Compound	Symmetry	Case	Method	Result	experiment
Rb<sub>2</sub>Te	P-1, triclinic	-	r2SCAN+rVV10	formation energy -1.06 eV per atom	-
RuB	I4<sub>1</sub>md, tetragonal	-	r2SCAN	formation energy -0.33 eV per atom	-
Dy<sub>2</sub>SiTe	I4<sub>1</sub>/amd, tetragonal	-	r2SCAN	formation energy -1.24 eV per atom	-
MgBaF<sub>4</sub>	Cmc2<sub>1</sub>, orthorhombic	-	DD-r2SCANH with spin-orbit coupling	calculated band gap 12.51 eV	optical gap = 9.5 eV (absorption onset from transmission and excitation spectra)
Pt4AlSi	P4/mmm	-	PBEsol	density 14.92 g/cm³; states at Fermi level 0.14 per eV per atom	-
Li3Ag2FeCl8	C2/m	-	r2SCAN+U	density 3.28 g/cm³; energy above competing phases 45 meV/atom	-
Sr2VWO6	I4/m	-	r2SCAN+rVV10	net magnetic moment 0.00 μB per atom	-
CaFe2O4-type Gd<sub>2</sub>BaO<sub>4</sub>	-	-	HSE06	calculated band gap 4.71 eV	-
Ba4Fe4O9	Pmmm	-	r2SCAN+U	volume 15.2 Å³ per atom	-
ScCrO4	I41/a	-	r2SCAN	volume 10.3 Å³ per atom	-
TlVS<sub>2</sub>O<sub>8</sub>	C2/m, monoclinic	-	r2SCAN+U	density 4.25 g/cm³; energy above competing phases 7 meV/atom	-
UMnB4	Cmmm	-	r2SCAN	net magnetic moment 0.00 μB per atom	-
TiCu<sub>2</sub>Cs<sub>2</sub>Se<sub>4</sub>	P4<sub>2</sub>/mcm, tetragonal	-	PBE	density 4.92 g/cm³; energy above competing phases -50 meV/atom; cohesive energy 3.67 eV/atom	-
Ga<sub>4</sub>Zr	P4/mmm, tetragonal	nonmagnetic calculation	PBE	bulk modulus 83 GPa	-
α-ZrNBr	-	-	optB86b-vdW	calculated excess of a free layer's least direct gap over its band gap 0.00 eV; depth of a free layer's highest filled level below the vacuum's 6.54 eV; step in the vacuum level across a free layer 0.00 eV; calculated excess of a free layer's band gap over the crystal's 0.03 eV; net moment of a free layer 0 μB per nm²	-
CrK<sub>3</sub>O<sub>4</sub>	I-42m, tetragonal	-	r2SCAN+U	density 2.66 g/cm³	-
Be<sub>6</sub>Co<sub>6</sub>Hf	C2/m, monoclinic	-	r2SCAN	formation energy -0.18 eV per atom	-
Lu<sub>5</sub>Na<sub>2</sub>Rb<sub>3</sub>O<sub>10</sub>	C2/m, monoclinic	-	HSE06	calculated least direct gap 5.04 eV	-
Hg<sub>2</sub>ReO<sub>5</sub>H	P-1, triclinic	-	r2SCAN	formation energy -1.19 eV per atom	-
double perovskite UInBa<sub>2</sub>O<sub>6</sub>	-	-	r2SCAN+U	bulk modulus 138 GPa	-
MnSb<sub>2</sub>Te<sub>4</sub>	R-3m, rhombohedral	-	HSE06	calculated band gap 0.70 eV	-
Bi<sub>2</sub>YLiCs<sub>2</sub>	P4<sub>2</sub>/nmc, tetragonal	-	HSE06	calculated least direct gap 1.85 eV	-
TiBa<sub>2</sub>O<sub>4</sub>	Fddd, orthorhombic	-	r2SCAN	formation energy -3.26 eV per atom	TiBa2O4 (monoclinic, P21/c): formation enthalpy = -2233.4 kJ/mol (298 K)
Rb<sub>3</sub>As<sub>7</sub>	R-3, rhombohedral	-	r2SCAN+rVV10	formation energy -0.41 eV per atom	-
Mg<sub>4</sub>YbTe<sub>5</sub>	I-4, tetragonal	-	HSE06	calculated least direct gap 2.51 eV	-
NaMn2F7	C2/c	-	PBE	volume 15.3 Å³ per atom	-
CuAcSe<sub>2</sub>	P2<sub>1</sub>/c, monoclinic	-	HSE06	calculated band gap 1.77 eV	-
marcasite-type RuP2	Pnnm	-	PBE	bulk modulus 189 GPa	-
V<sub>2</sub>Cs<sub>7</sub>F<sub>11</sub>	P-6, hexagonal	-	r2SCAN+U	formation energy -2.77 eV per atom	-
SnCsCl<sub>3</sub>	P2<sub>1</sub>/c, monoclinic	-	PBE	volume 38.7 Å³ per atom	volume = 34.30 Å³/atom (diffraction)
AlCuNa<sub>2</sub>As<sub>2</sub>	Pccm, orthorhombic	-	r2SCAN	density 4.08 g/cm³; energy above competing phases -14 meV/atom; cohesive energy 3.11 eV/atom	-
brezinaite (Cr3S4)	C2/m	-	r2SCAN	density 3.90 g/cm³; states at Fermi level 0.17 per eV per atom	density = 4.12 g/cm³ (brezinaite)